First-principles data

[revTPSS] Pt₅In (space group P6̄2m, hexagonal): V/N = 15.7 A^3/atom
[PBEsol] CuInW2O8 (space group C2/c): V/N = 11.5 A^3/atom; vs measured: volume 11.68 Å³/atom (diffraction)